Computed values

Formula	Symmetry	Case	Theory	Remark	Result	experiment
TiFe2In	P4/mmm	-	DFT-PBEsol	-	incompressibility 175 GPa	-
wurtzstannite Cu2CdGeS4	-	+1.6% uniaxial strain along [001], other dimensions held	sX-LDA	-	calculated minimum direct energy gap 1.753 eV	unstrained Cu2CdGeS4 (orthorhombic wurtzite-like, Pmn21): band gap = 2.05 eV (quoted from earlier experiment)
URuSn5	P4/mmm, No. 123	-	optB86b-vdW	-	D(E) averaged from about 0.2 eV below to about 0.2 eV above EF 1.208 states/eV per atom; spin polarization P close to the Fermi level 58.47 %; largest atomic spin magnetic moment 2.172 μB	-
Ga7AlAs2Sb6	Pm, No. 6	-	PET-OMAD-S+D3(BJ) (machine-learned potential)	-	formation enthalpy -0.10 eV atom⁻¹	-
LaLu5IrSe2	Amm2	on the lattice of LaLu5IrTe2	hybrid DFT (HSE06)	-	D(E) averaged from about 0.2 eV below to about 0.2 eV above EF 0.674 states/eV per atom	-
LaTlSeTe	P-6m2	on the lattice of YTlSeTe	PET-OMat-S (machine-learned potential)	-	single-crystal elastic constant C44 24.72 GPa; Poisson's ratio (Voigt–Reuss–Hill average) 0.318; isotropic aggregate VP 3.207 km s⁻¹; transverse acoustic velocity vT in polycrystalline form 1.658 km s⁻¹; elastic Debye temperature θD 173.5 K	-
Cs3MnO4	I-42m, No. 121	on the lattice of Cs3ReO4	hybrid DFT (HSE06)	-	net spin moment 0.25 μB per atom	-
TiMo3Si8	Pm, No. 6	-	DFT (r2SCAN)	-	formation enthalpy -0.41 eV atom⁻¹	-
L10 VRh	-	-1% uniaxial strain along [100]	hybrid DFT (HSE06)	-	atomic volume 13.1 Å³ per atom	unstrained VRh (P4/mmm): volume = 13.58 Å³/atom (diffraction)
Mo2Sn3S6Se4	P3m1, No. 156	-	rev-vdW-DF2	doubtful: the average over energy may be far from the value at the Fermi level itself, and can even change the other way	D(E) averaged from about 0.4 eV below to about 0.4 eV above EF 0.351 states/eV per atom	-
HfRuBr6	P-31m, No. 162	-	DFT (LDA)	-	formation enthalpy -1.28 eV atom⁻¹	-
Mg2NiCu3	R-3m, No. 166	-	DFT (r2SCAN)	-	unit-cell edge length a 4.853 angstrom; unit-cell edge length c 12.09 angstrom; crystallographic density Dx 6.016 g/cc; mean distance to the closest neighbouring atom 2.570 angstrom	-